formula & symmetry & case & method & remark & result & experiment \\
\hline
Hf3Se2Te4 & P3m1, No. 156 & neutral V_Hf defect (site 2 of 3), 36-atom cell & v2-sregTM & - & density of states within about 0.4 eV of the Fermi level 0.315 states/eV per atom & - \\
LaRuPd2Al4 & R-3m, No. 166 & neutral V_La defect, 32-atom cell & DFT (r2SCAN) & - & density of states within about 0.4 eV of the Fermi level 0.369 states/eV per atom & - \\
HfTiZnGa & I-4m2, No. 119 & neutral Ti_Ga defect, 32-atom cell & r2SCAN+D3(BJ)+SOC & - & density of states within about 0.4 eV of the Fermi level 0.790 states/eV per atom & - \\
ZrMn6Ge6 & P6/mmm, No. 191 & - & OFR2 & - & density of states within about 0.4 eV of the Fermi level 0.445 states/eV per atom; spin polarisation near the Fermi level 5.63 %; largest spin moment on one atom 2.159 μB & ordered moment = 2.06 μB (for Mn, 300 K, neutron powder diffraction) \\
MgLa3Al2 & P4/mmm, No. 123 & Zn_Al defect, 1 in 8 & DFT (r2SCAN) & - & density of states within about 0.4 eV of the Fermi level 0.710 states/eV per atom & - \\
Sr5RhAg2 & P-1, No. 2 & Ru_Rh defect, 1 in 4 & hybrid DFT (HSE06) & - & density of states within about 0.4 eV of the Fermi level 0.529 states/eV per atom & - \\
HfTiInN & P-3m1, No. 164 & neutral V_N defect (next to 6 Ti), 32-atom cell & N12 & - & density of states within about 0.4 eV of the Fermi level 0.561 states/eV per atom & - \\
CoPtZn2 & P4/mmm, No. 123 & neutral Zn_Co defect, 32-atom cell & DFT (PBEsol) & - & density of states within about 0.4 eV of the Fermi level 0.707 states/eV per atom; spin polarisation near the Fermi level -53.46 %; net spin moment of the cell 4.834 μB; largest spin moment on one atom 0.858 μB & - \\
Hf10VSnSb4 & C2, No. 5 & W_Hf defect (6-fold site), 1 in 20 & optB86b-vdW & - & density of states within about 0.4 eV of the Fermi level 0.792 states/eV per atom & - \\
Hf2CoAl8 & P4/mmm & neutral Al vacancy (site 2 of 3), 33-atom cell & r2SCAN+SOC & - & density of states within about 0.4 eV of the Fermi level 0.341 states/eV per atom & - \\
LaNiCu11 & P-1, No. 2 & - & r2SCAN+rVV10 & - & density of states within about 0.4 eV of the Fermi level 0.355 states/eV per atom & - \\
EuGe2-type BaSi2 & - & Sc_Ba defect, 16.7% Sc & N12 & - & density of states within about 0.4 eV of the Fermi level 0.394 states/eV per atom & - \\
MnFe2Ni2 & P4/mmm & Cr substituting for Fe (next to 4 Fe, 4 Mn and 4 Ni), 25% Cr & DFT (r2SCAN) & doubtful & density of states within about 0.4 eV of the Fermi level 0.750 states/eV per atom; spin polarisation near the Fermi level -34.09 %; net spin moment of the cell 17.1 μB; largest spin moment on one atom 3.641 μB & - \\
La6ZnBi2 & P-62m, No. 189 & Al_Zn defect, 16.7% Al & hybrid DFT (HSE06) & doubtful: the cells may differ in a second way, such as a distortion that only some of them made, so their differences needn't come from the stated change & density of states within about 0.4 eV of the Fermi level 0.931 states/eV per atom & - \\
delafossite PdCoO2 & R-3m, No. 166 & Mo_Co defect, 1 in 7 & DFT (r2SCAN) & - & density of states within about 0.4 eV of the Fermi level 0.323 states/eV per atom; spin polarisation near the Fermi level 26.94 %; net spin moment of the cell 2.84 μB; largest spin moment on one atom 1.806 μB & - \\
NbMoSn4 & I4/mcm, No. 140 & - & optB88-vdW & - & density of states within about 0.4 eV of the Fermi level 0.606 states/eV per atom & - \\
Co2Pt3Ni4 & C2/m, No. 12 & - & DFT (r2SCAN) & - & density of states within about 0.4 eV of the Fermi level 0.882 states/eV per atom; spin polarisation near the Fermi level -67.00 %; largest spin moment on one atom 2.068 μB & - \\
SrAu2Zn2 & I4/mmm, No. 139 & Cd_Zn defect, 25% Cd & DFT (r2SCAN) & - & density of states within about 0.4 eV of the Fermi level 0.388 states/eV per atom & - \\
Ba2IrCuO6 & Fm-3m & Co substituting for Cu, 1 in 4 & vdW-DF2 & - & density of states within about 0.4 eV of the Fermi level 0.731 states/eV per atom; spin polarisation near the Fermi level -0.38 %; net spin moment of the cell 12.58 μB; largest spin moment on one atom 2.631 μB & - \\
Hf2Ta4C5 & C2/m, No. 12 & Si_C defect (next to 6 Hf), 1 in 15 & AM05 & - & density of states within about 0.4 eV of the Fermi level 0.340 states/eV per atom & - \\
CaIrGaAl & R3m, No. 160 & neutral V_Ga defect, 52-atom cell & hybrid DFT (HSE06) & - & density of states within about 0.4 eV of the Fermi level 0.335 states/eV per atom & - \\
Pt5GaBi & P4/mmm, No. 123 & Pb_Bi defect, 1 in 4 & r2SCAN+SOC & - & density of states within about 0.4 eV of the Fermi level 0.405 states/eV per atom & - \\
NbFeIrNi & Pmmm, No. 47 & Pd_Ni defect, 1 in 8 & DFT (r2SCAN) & - & density of states within about 0.4 eV of the Fermi level 0.469 states/eV per atom; spin polarisation near the Fermi level -43.04 %; net spin moment of the cell 14.73 μB; largest spin moment on one atom 2.562 μB & - \\
CaIrSn & P31m, No. 157 & neutral V_Ir defect (next to 6 Ca and 3 Sn), 27-atom cell & DFT (r2SCAN) & - & density of states within about 0.4 eV of the Fermi level 0.456 states/eV per atom & - \\
ordered Ta0.75Nb0.25Co2 & P-4m2, No. 115 & neutral V_Ta defect (next to 12 Co, 2 Nb and 2 Ta), 24-atom cell & r2SCAN+rVV10 & - & density of states within about 0.4 eV of the Fermi level 1.073 states/eV per atom; spin polarisation near the Fermi level -12.81 %; net spin moment of the cell 23.69 μB; largest spin moment on one atom 1.609 μB & - \\
Mo3Rh & Pm-3n, No. 223 & - & HSE12s & - & density of states within about 0.4 eV of the Fermi level 0.903 states/eV per atom & - \\
FeCoAl2 & P4/mmm, No. 123 & Pt_Co defect, 1 in 8 & rev-vdW-DF2 & - & density of states within about 0.4 eV of the Fermi level 0.785 states/eV per atom; spin polarisation near the Fermi level -22.71 %; net spin moment of the cell 2.284 μB; largest spin moment on one atom 0.325 μB & - \\
TiV4Mo3 & P4/mmm, No. 123 & - & DFT (r2SCAN) & - & density of states within about 0.4 eV of the Fermi level 1.210 states/eV per atom & - \\
YScCu & P4/nmm, No. 129 & neutral Y_Sc defect, 24-atom cell & BLYP & - & density of states within about 0.4 eV of the Fermi level 1.130 states/eV per atom & - \\
Nb3WV2C6 & Pm, No. 6 & neutral Vac_Nb defect (site 1 of 3), 24-atom cell & DFT (PBEsol) & - & density of states within about 0.4 eV of the Fermi level 0.404 states/eV per atom & - \\
Ir7Ni & Fm-3m, No. 225 & Ru_Ir defect (next to 12 Ir), 1 in 28 & HSE12s & doubtful: the run may have ended in a false, metastable or unconverged electronic or spin state & density of states within about 0.4 eV of the Fermi level 0.577 states/eV per atom; spin polarisation near the Fermi level -21.64 %; net spin moment of the cell 11.2 μB; largest spin moment on one atom 1.575 μB & - \\
Pt7Ag5 & P2/m, No. 10 & neutral V_Pt defect (next to 7 Ag and 5 Pt), 24-atom cell & hybrid DFT (HSE06) & - & density of states within about 0.4 eV of the Fermi level 0.538 states/eV per atom & - \\